Simulation summary

r²SCAN+rVV10 gives W$_3$TeSe$_4$S (Cm) a density of 8.91 g/cm³, an energy above competing phases of 22 meV/atom and a cohesive energy of 5.18 eV/atom. DFT (r2SCAN) predicts that ordered Ga$_{1.5}$Al$_{0.5}$O$_3$ (Cm) has a formation energy of -2.38 eV per atom. DFT (PBEsol) predicts that Ta$_3$Ru$_2$ intermetallic (P4/m) has a magnetic moment of 0.00 μB per atom. r²SCAN+rVV10 gives AgCuHgZnBr$_6$ (P222$_1$) a density of 5.35 g/cm³, an energy above competing phases of 38 meV/atom and a cohesive energy of 2.45 eV/atom. G₀W₀@r²SCAN gives Ag$_2$HgSiTeS$_3$ (Cm) a complexity factor of the electrons by G0W0 of 1, an electron mass by G0W0, in the lightest direction of 0.20 mₑ, an electron mass by G0W0, in the heaviest direction of 0.27 mₑ, an assured complexity factor of the electrons by G0W0 of 1 and an assured density-of-states mass of the electrons by G0W0 of 0.22 mₑ. r²SCAN, harmonic gives Li3TeF (Pm-3m) a lowest optical phonon at Γ (negative if imaginary) by r2SCAN of 155 cm⁻¹, a highest phonon at Γ without the LO shift by r2SCAN of 322 cm⁻¹, a lowest phonon among the waves that double the cell (negative if imaginary) by r2SCAN of 74 cm⁻¹, a most imaginary phonon (negative, or 0 if there is none) by r2SCAN of 0 cm⁻¹, a top of the phonon spectrum by r2SCAN of 463 cm⁻¹ and a mean phonon frequency by r2SCAN of 214 cm⁻¹. r²SCAN+rVV10 predicts that the bismuth titanium selenide BiTiSe$_2$ (R$\bar{3}$m) has a bulk modulus of 65 GPa. r²SCAN, from the optical spectrum gives the potassium barium bismuth oxide KBaBi$_2$O$_6$ (Fm$\bar{3}$m) a plasma energy of the free electrons of 3.97 eV. DFT (r2SCAN) gives CdTeSe (P2$_1$3) a density of 6.31 g/cm³, an energy above competing phases of 122 meV/atom and a cohesive energy of 2.34 eV/atom. DFT (r2SCAN) gives ScMgCuAu intermetallic (F$\bar{4}$3m) a phonon-limited resistivity at 300 K along the best direction in r2SCAN of 14.88 μΩ cm, a ratio of the highest to the lowest resistivity by direction in r2SCAN of 1.00, a phonon-limited resistivity at 77 K by Ziman's formula in r2SCAN of 3.01 μΩ cm, a rise of the phonon-limited resistivity with temperature at 300 K in r2SCAN of 0.349 % per K, a Drude lifetime of the electrons at 300 K in r2SCAN of 9.3 fs and a plasma energy in r2SCAN of 5.93 eV. DFT (r2SCAN) predicts that the aluminum tungsten oxide AlW$_2$O$_6$ (P4$_2$/mnm) has a density of 8.82 g/cm³, an energy above competing phases of 23 meV/atom and a cohesive energy of 6.55 eV/atom. DFT (r2SCAN) gives YGa (Cmcm) a volume of 23.9 Å³ per atom. In the lab, it shows a volume of 23.79 Å³/atom (diffraction). r²SCAN+rVV10 predicts that mitrofanovite Pt$_3$Te$_4$ (R$\bar{3}$m) has a magnetic moment of 0.00 μB per atom. derived from HSE06, and from the Bethe-Salpeter equation (on r²SCAN's bands, from G0W0's gap), with any spin-orbit correction gives Rb$_3$SbF$_6$ (P2$_1$/c) (gap: G0W0) a photon energy of the first bright exciton, with its try's spin-orbit shift of 5.30 eV. hybrid DFT (HSE06) gives HgIn2GeP4 (I-42m) a volume of 24.0 Å³ per atom. r²SCAN, for the best-conducting or the mean polarisation predicts that Na$_2$Au$_2$Zn intermetallic (I4/mmm) has an energy of the lowest plasmon for the best-conducting or the mean polarisation of 9.52 eV. DFT (r2SCAN) predicts that ordered In$_{0.5}$Al$_{0.5}$N (Pna2$_1$) has a magnetic moment of 0.00 μB per atom. hybrid DFT (HSE06) gives GaSiTe (R$\bar{3}$m) a calculated band gap of 1.17 eV. linear response in PBEsol gives NaBi$_2$ intermetallic (Cmmm) an electron-phonon coupling λ of 0.94. r²SCAN+rVV10 predicts that HfSnGeS4 (Pnma) has a magnetic moment of 0.00 μB per atom. r²SCAN+DMFT at 600 K with no U on the anions and a fixed double counting, paramagnetic, from the conductivity under 0.5 eV gives the hafnium manganese cobalt antimonide HfMn$_2$Co$_3$Sb$_3$ (Imm2) (double counting: fixed, bands: r2scan, kelvin: 600, wavelength: 5000) a plasma energy of the conductivity under 0.5 eV by DMFT of 2.50 eV. phonons at Γ and the response to a field (r²SCAN+rVV10) predicts that GaSi$_2$AsTe$_6$ (R3) (temperature: 600, bands: hse06, carriers: holes, doping: 19) has a static permittivity, as AMSET was given it of 31.3 and a polar phonon's effective energy of 17 meV. DFT (r2SCAN) gives the zirconium palladium silicide ZrPd$_5$Si (P4/mmm) a formation energy of -0.79 eV per atom. hybrid DFT (HSE06) gives Sc$_2$Si$_4$O$_{11}$ (C222$_1$) a calculated band gap of 6.53 eV. hybrid DFT (HSE06) gives BiCd(OH)Te$_2$·5H$_2$O (Cm) a calculated least direct gap of 1.78 eV. r²SCAN+rVV10 predicts that the lead indium telluride PbIn$_4$Te$_3$ (I4/mcm) has a formation energy of -0.27 eV per atom. r²SCAN+DMFT at 600 K with no U on the anions, paramagnetic, at long wavelengths predicts that calcite-type VBO$_3$ (double counting: following, bands: r2scan, kelvin: 600, wavelength: 633) has a long-wave refractive index by DMFT of 2.07. Eliashberg theory (on r²SCAN's linear response, with PBEsol's spin-orbit correction) predicts that Ra$_2$Pd$_2$Au intermetallic (Cmcm) has a Sommerfeld coefficient γ in r2SCAN, with any correction for spin-orbit coupling of 5.20 mJ/(mol K²), a superconducting temperature by anisotropic Eliashberg theory in r2SCAN, with any correction for spin-orbit coupling of 0.0 K, an electron-phonon coupling λ in r2SCAN, with any correction for spin-orbit coupling of 0.21, a superconducting temperature by isotropic Eliashberg theory in r2SCAN, with any correction for spin-orbit coupling of 0.0 K, a product of λ and the phonons' mean square energy of 16 meV² and a logarithmic mean energy of the phonons that couple in r2SCAN, with any correction for spin-orbit coupling of 7.0 meV. DFT (r2SCAN) gives Ta2V3Si (P63/mmc) a spin polarisation of the current, negative for the minority spin of 0.00 %, a lowest plasma frequency of any direction of 3.12 eV, a highest plasma frequency of any direction of 4.02 eV, a resistivity times mean free path of 12.3 10⁻¹⁶ Ω m², a resistivity times mean free path, along the best axis of 9.3 10⁻¹⁶ Ω m² and a resistivity times mean free path, along the worst axis of 14.8 10⁻¹⁶ Ω m². ensemble Monte Carlo (on r²SCAN's valleys corrected by HSE06) gives the silver indium tin selenide AgInSnSe$_4$ (I$\bar{4}$) (bands: hse06, direction: fastest, kelvin: 300, field: 100, length: 50) a maximum drift velocity of electrons of 1.20 10⁷ cm/s, a field at which electrons reach 90% of their maximum velocity of 19 kV/cm, a field at the electrons' peak velocity of 25 kV/cm, a fall of the electrons' velocity between the field of its maximum and twice that field of 28 %, a drift velocity of electrons at 100 kV/cm of 0.59 10⁷ cm/s and a mean energy of electrons at 100 kV/cm of 0.516 eV. r²SCAN+rVV10 gives AlSnGeSb (R3m) a density of 4.90 g/cm³, an energy above competing phases of 34 meV/atom and a cohesive energy of 3.60 eV/atom. r²SCAN+U gives CrMoSiO$_6$ (P4$_2$nm) (temperature: 300) (remark: without scattering by spins) a lattice thermal conductivity in its best direction at 300 K by the Boltzmann equation in r2SCAN+U of 30.66 W/(m K), a mean lattice thermal conductivity with one isotope of each element at 300 K by the Boltzmann equation in r2SCAN+U of 31.54 W/(m K), a lattice thermal conductivity along a at 300 K by the Boltzmann equation in r2SCAN+U of 30.19 W/(m K), a lattice thermal conductivity along b at 300 K by the Boltzmann equation in r2SCAN+U of 30.19 W/(m K) and a lattice thermal conductivity along c at 300 K by the Boltzmann equation in r2SCAN+U of 30.66 W/(m K).